Simulation summary

[MACE-MPA-0 (machine-learned potential)] Mg3Cu3As4 (magnesium copper arsenide) in P-43m: cell volume per atom = 20.3 Å³/atom
[PBE] CuCo2InO4 (copper cobalt indium oxide) in C2/m, under biaxial strain of -1% in the (001) plane: cell volume per atom = 11.1 Å³/atom
[rev-vdW-DF2] NbMoS4 (niobium molybdenum sulfide) in Cm: cell volume per atom = 18.6 Å³/atom
[rigid-ion Morse (force field)] GeSi2O6 in C222, uniaxial strain ∥ [001]: -1.5%: cell volume per atom = 14.8 Å³/atom
[SevenNet-l3i5 (machine-learned potential)] Y3InGaN5 in R3m: cell volume per atom = 13.4 Å³/atom
[rev-vdW-DF2] Sn2Si4C3Ge3 in P3m1, pressure: 2 GPa: cell volume per atom = 16.2 Å³/atom
[PBE] Ta2NbSi3C6 in P3m1: cell volume per atom = 12.4 Å³/atom
[LDA] cobalt monoboride in Pnma, uniaxial strain ∥ [100]: -1.2%: cell volume per atom = 7.3 Å³/atom; vs lab value: unstrained CoB (Pnma): volume = 7.86 Å³/atom (diffraction)
[PBE+D3(BJ)] intermetallic Au3Ag4In5 in P3m1, under biaxial strain of +1% in the (0001) plane: cell volume per atom = 20.4 Å³/atom
[r2SCAN] Si8C5Ge3 in Pm, pressure: 5 GPa: cell volume per atom = 13.0 Å³/atom
[PBE] LaSbTe in P4/nmm, -1.6% biaxial strain in the (110) plane: cell volume per atom = 30.6 Å³/atom
[PBE] HgZnTe2 in P63mc: cell volume per atom = 33.1 Å³/atom
[PBE+D3(BJ)] tungsten disulfide in P63/mmc, uniaxial strain ∥ [1-100]: -0.75%: cell volume per atom = 17.3 Å³/atom; vs lab value: unstrained WS2 (P63/mmc): volume = 17.68 Å³/atom (diffraction)
[PBE] intermetallic TaNbMnNi5 in P21/m: cell volume per atom = 12.6 Å³/atom
[PBE] ordered Hf0.25Zr0.75S2 in Amm2: cell volume per atom = 20.7 Å³/atom
[r2SCAN] GaAl2PAs2 in I-4m2: cell volume per atom = 22.0 Å³/atom
[PBE] MoNb2N3 (molybdenum niobium nitride) in P-62m: cell volume per atom = 10.5 Å³/atom
[TPSS] SnZrO3 (tin zirconium oxide) in Pm-3m: cell volume per atom = 14.3 Å³/atom
[PBEsol] HfTiNbN3 (hafnium titanium niobium nitride) in P3m1: cell volume per atom = 10.4 Å³/atom
[PBE] ordered Mg0.25Zn0.75O in R3m, under biaxial strain of -1% in the (10-10) plane: cell volume per atom = 12.2 Å³/atom
[PBE] Ba3ZrRuSnO9 in Amm2: cell volume per atom = 14.3 Å³/atom
[MACE-MPA-0 (machine-learned potential)] Hf2Ir3Pt3B2 (hafnium iridium platinum boride) in P4mm: cell volume per atom = 15.4 Å³/atom
[PBE] intermetallic LaCo4In4 in P63/mmc: cell volume per atom = 18.6 Å³/atom
[r²SCAN+D3(BJ)] TaSnS4 in P-6m2: cell volume per atom = 21.0 Å³/atom